1. monoclinic Ga₂Al₄P₅As [Cm, monoclinic], Pb at the Al position (Pb_Al) (site 3 of 4), 1 out of 12: DFT (LDA) calculated maximum gap around the Fermi energy 0.938 eV, calculated electronic gap between occupied and empty levels 0.000 eV
2. rhombohedral HgCrF₆ [R3̄, rhombohedral], neutral Ar interstitial (Arᵢ), 32 atoms/cell: DFT-r2SCAN (remark: doubtful) calculated maximum gap around the Fermi energy 1.032 eV, calculated electronic gap between occupied and empty levels 0.529 eV
3. triclinic Ba₂HgAsSb [P1̄, triclinic], neutral Ba vacancy (V_Ba) (3-fold site), 30 atoms/cell: DFT-HSE06 calculated maximum gap around the Fermi energy 0.663 eV, calculated electronic gap between occupied and empty levels 0.000 eV
4. CdZnSe2 [R3m]: r2SCANh calculated maximum gap around the Fermi energy 1.740 eV, calculated electronic gap between occupied and empty levels 1.740 eV [measured: CdZnSe2 (alloy, F-43m): band gap = 2.1 eV (experimental value quoted from Adachi's 2009 compilation)]
5. monoclinic Ag₂HgGeSe₂Te₂ [C2, monoclinic], Cu at the Hg position (Cu_Hg), 1 out of 4: DFT-HSE06 calculated maximum gap around the Fermi energy 0.425 eV, calculated electronic gap between occupied and empty levels 0.000 eV
6. rhombohedral LiLa₂FeO₆ [R3̄, rhombohedral], Ba at the La position (Ba_La), 1 out of 8: DFT-HSE06 (remark: not the ground state) calculated maximum gap around the Fermi energy 2.176 eV, calculated electronic gap between occupied and empty levels 0.000 eV, net spin magnetisation per cell 13 Bohr magnetons, largest on-site spin moment 2.750 Bohr magnetons
7. trigonal AlB₅N₆ [P3m1, trigonal]: RS-DDH calculated maximum gap around the Fermi energy 5.090 eV, calculated electronic gap between occupied and empty levels 5.090 eV
8. monoclinic H₆AlO₄I [C2/c, monoclinic]: r2SCAN+rVV10+SOC calculated maximum gap around the Fermi energy 4.622 eV, calculated electronic gap between occupied and empty levels 4.622 eV
9. tetragonal SrCuSF [P4/nmm, tetragonal], Br at the F position (Br_F), 1 out of 8: DFT-HSE06 calculated maximum gap around the Fermi energy 2.797 eV, calculated electronic gap between occupied and empty levels 2.797 eV [measured: undoped SrCuSF (P4/nmm): band gap = 3.1 eV]
10. trigonal SrMn₂F₆ [P3̄1m, trigonal], neutral F vacancy (V_F), 27 atoms/cell: RS-DDH calculated maximum gap around the Fermi energy 3.432 eV, calculated electronic gap between occupied and empty levels 3.432 eV, net spin magnetisation per cell 29 Bohr magnetons, largest on-site spin moment 4.484 Bohr magnetons
11. LiCrP2O7 [P21], As substituting for O (site 1 of 7), 1 in 28: DFT-PBEsol calculated maximum gap around the Fermi energy 1.024 eV, calculated electronic gap between occupied and empty levels 1.024 eV
12. monoclinic K₃CaHP₂O₈ [C2/m, monoclinic], neutral O vacancy (V_O) (3-fold site), 30 atoms/cell: r2SCAN+D4 calculated maximum gap around the Fermi energy 4.299 eV, calculated electronic gap between occupied and empty levels 4.299 eV
13. monoclinic Cd₈Se₃Te₅ [Cm, monoclinic]: r2SCAN+D3(BJ) calculated maximum gap around the Fermi energy 1.038 eV, calculated electronic gap between occupied and empty levels 1.038 eV
14. monoclinic palladium diselenide (PdSe₂) [P2₁/c, monoclinic], Te at the Se position (Te_Se), dopant: Te, 6.25%: DFT-HSE06 calculated maximum gap around the Fermi energy 1.000 eV, calculated electronic gap between occupied and empty levels 1.000 eV [measured: undoped PdSe2 (layered pentagonal, Pbca): band gap = 0.5 eV (optical transmission and reflection)]
15. monoclinic Mg₃SeTe₂ [Cc, monoclinic], Ag at the Mg position (Ag_Mg) (site 1 of 3), 1 out of 18: PBE0 calculated maximum gap around the Fermi energy 2.287 eV, calculated electronic gap between occupied and empty levels 1.162 eV, net spin magnetisation per cell 1 Bohr magnetons, largest on-site spin moment 0.259 Bohr magnetons
16. monoclinic Mg₂Sc₃GaO₈ [Cm, monoclinic]: DD-r2SCANH calculated maximum gap around the Fermi energy 6.425 eV, calculated electronic gap between occupied and empty levels 6.425 eV
17. trigonal SrCa₂O₃ [P3̄m1, trigonal], In at the Ca position (In_Ca), 1 out of 8: DFT-r2SCAN calculated maximum gap around the Fermi energy 2.442 eV, calculated electronic gap between occupied and empty levels 0.041 eV
18. spinel zinc gallate [Fd3̄m, cubic], Ge at the Zn position (Ge_Zn), 1 out of 4: HISS calculated maximum gap around the Fermi energy 2.375 eV, calculated electronic gap between occupied and empty levels 2.263 eV
19. monoclinic Cd₂HgZn₂S₅ [Cm, monoclinic]: r2SCAN+rVV10 calculated maximum gap around the Fermi energy 1.344 eV, calculated electronic gap between occupied and empty levels 1.344 eV
20. MgAl2O4 spinel [Fd-3m], Pd substituting for Al, 1 in 16: DFT-HSE06 calculated maximum gap around the Fermi energy 2.465 eV, calculated electronic gap between occupied and empty levels 2.465 eV, net spin magnetisation per cell 1 Bohr magnetons, largest on-site spin moment 0.592 Bohr magnetons
21. monoclinic InAl₂As₃ [Cc, monoclinic], Ti at the Al position (Ti_Al) (site 1 of 2), 1 out of 12: r2SCAN0 (remark: doubtful) calculated maximum gap around the Fermi energy 2.854 eV
22. monoclinic Mg₃Zn₃S₄Se₂ [Cm, monoclinic]: r2SCAN+D3(BJ) calculated maximum gap around the Fermi energy 2.761 eV, calculated electronic gap between occupied and empty levels 2.761 eV
23. rhombohedral double perovskite Ba₂BiTaO₆: DFT-HSE06 calculated maximum gap around the Fermi energy 3.609 eV, calculated electronic gap between occupied and empty levels 3.609 eV [measured: Ba2BiTaO6 (R-3): band gap = 3.2 eV (film, 40 nm, optical absorption)]
24. triclinic copper tungstate [P1̄, triclinic], Cr at the W position (Cr_W), 1 out of 4: HSEsol (remark: not the ground state) calculated maximum gap around the Fermi energy 2.232 eV, calculated electronic gap between occupied and empty levels 2.232 eV, net spin magnetisation per cell 4 Bohr magnetons, largest on-site spin moment 0.770 Bohr magnetons [measured: undoped CuWO4 (triclinic, wolframite-related, P-1): band gap = 2.3 eV (300 K, optical absorption)]